Q: What does MACE-MPA-0 (machine-learned potential) give for Ba$_2$Mn$_2$Sb$_2$O (P6$_3$/mmc)?
A: The volume per atom is 28.9 A^3/atom.
In experiments on Ba2Mn2Sb2O (P63/mmc), the volume is 27.50 Å³/atom (diffraction).